compound	symmetry	system	functional	result	measured
AuCu₂AsSe₃S	Cm	-	PBE	volume 22.7 Å³ per atom	-
BP	P6̄m2	-	PBEsol	density 3.404 g/cm³; mean distance to the nearest neighbour 2.171 Å; lattice constant a 2.985 Å; lattice constant c 2.642 Å; shortest distance from B to another atom 2.171 Å	BP (sphalerite, F-43m): density = 2.9 g/cm³ (low-temperature form)
Cd₄CCl₄	I4/mmm	-	PBE	theoretical band gap 0.41 eV	-
HfTi₃O₈	P2/m	under biaxial strain of -1% in the (001) plane	PBE	theoretical smallest direct gap 1.966 eV	-
Al₂PAs	P4̄m2	-	PBEsol0	theoretical smallest direct gap 2.757 eV	-
fcc Pt	-	-	AM05	volume 14.9 Å³ per atom	volume = 15.08 Å³/atom (diffraction)
TaVO₅	Pmn2₁	lattice fixed to that of TaNbO₅	PBEsol	hole mass (harmonic mean over directions) 2.407 m_e	-
rock-salt CsBr	Fm-3m	at 2 GPa	PBE	volume 44.1 Å³ per atom	-
In₃SbP₂	I4̄m2	-	PBE0	theoretical smallest direct gap 0.903 eV	-
Cs₂YAgF₆	Fm3̄m	+4.5% (110) biaxial strain, out-of-plane dimension fixed	WC	energy relative to the unstrained cell 21.00 meV/atom; mean in-plane stress, positive in tension 3.362 GPa	-
hexagonal close-packed Al	-	-	PET-MAD-S 1.6 (machine-learned potential)	lowest optical phonon at the zone centre (negative if imaginary) 159.3 cm⁻¹	-
TlPbI3	Pm-3m	-	MS2	formation energy -0.55 eV per atom	-